First-principles data

compound & symmetry & case & theory & remark & result & expt. \\
\hline
CsBi2F7 & Cmmm & +0.75% uniaxial strain along [001] & HSE06+BSE & - & binding energy E$_{bind}$ of the lowest momentum-direct exciton 0.980 eV; lowest dipole-allowed exciton energy 3.858 eV; index of refraction at 589 nm (excitons included) 1.894 & - \\
MgSe$_{3}$Te$_{2}$Zn$_{4}$ & P1 & - & r²SCAN & - & mass density 5.016 g cm⁻³; mean nearest-neighbor separation 2.512 Å; length of lattice vector a 5.912 Å; b-axis length 7.216 Å; unit-cell edge length c 7.232 Å; mean interatomic distance between selenium and its 4 nearest neighbouring atoms 2.494 Å & - \\
WC-type vanadium(III) nitride & - & - & r²SCAN & - & formation energy -1.4 eV per atom & VN (cubic, Fm-3m): formation enthalpy -217 kJ/mol, or -1.12 eV/atom \\
CoPtB$_{2}$ (cobalt platinum boride) & Amm2 & lattice parameters set to CoNiB$_{2}$ values & r²SCAN & - & N(E) within ~0.2 eV of E$_{F}$ 0.328 states/eV per atom; mean magnitude of the group velocity on the Fermi surface 5.251 10⁵ m/s & - \\
K$_{2}$Li$_{2}$PbO$_{4}$ (potassium lithium lead oxide) & C2/m & - & GGA-PBEsol & - & bulk modulus B 63 GPa & - \\
YMnF$_{6}$ (yttrium manganese fluoride) & Fm$\bar{3}$m & - & r2SCAN+rVV10 & - & total magnetic moment per atom 0.5 μB/atom & - \\
boron nitride & P$\bar{6}$m2 & uniaxial [0001] strain of +1% & vdW-DF-cx & - & cell volume per atom 9 Å^3/atom & unstrained BN (F-43m): volume 5.91 Å³/atom (diffraction) \\
Be$_{3}$SeTe$_{3}$Zn & Pm & -2% (100) biaxial strain & r²SCAN & - & cell volume per atom 22 Å^3/atom & - \\
NbP$_{2}$Sb$_{2}$Ti$_{3}$ & P3m1 & - & r²SCAN & - & theoretical E$_{gap}$ 0.0 eV & - \\
Ca$_{4}$O$_{3}$Te & Pm$\bar{3}$m & - & WC & doubtful: it includes the strain energy of another functional's geometry & mixing enthalpy with respect to Fm$\bar{3}$m CaO and Fm$\bar{3}$m CaTe 700.5 meV per atom & - \\
CNNb$_{4}$ & P$\bar{3}$m1 & - & HSE06 & - & theoretical E$_{gap}$ 0.0 eV & - \\
Al$_{2}$AsIn$_{3}$N$_{2}$P$_{2}$ & Cm & - & GGA-PBEsol & - & length of lattice vector a 19.78 Å; b-axis length 3.728 Å; unit-cell edge length c 5.339 Å; mass density 4.907 g cm⁻³; mean nearest-neighbor separation 2.156 Å; lattice parameter β (conventional cell) 104.5 deg & - \\
BaLaAu$_{2}$Sn$_{2}$ intermetallic & P$\bar{3}$m1 & +1.5% strain along [0001], no Poisson relaxation & mTASK & - & N(E) within ~0.2 eV of E$_{F}$ 0.620 states/eV per atom & - \\
Na$_{2}$TaBiO$_{6}$ (sodium tantalum bismuth oxide) & R3 & - & r²SCAN & - & formation energy -2.0 eV per atom & - \\
BaMg$_{2}$Sb$_{2}$ (barium magnesium antimonide) & I4/mmm & - & r²SCAN & - & bulk modulus B 37 GPa & - \\
Zr2TiNb6 & Fmmm & - & LDA & - & N(E) within ~0.2 eV of E$_{F}$ 1.585 states/eV per atom & - \\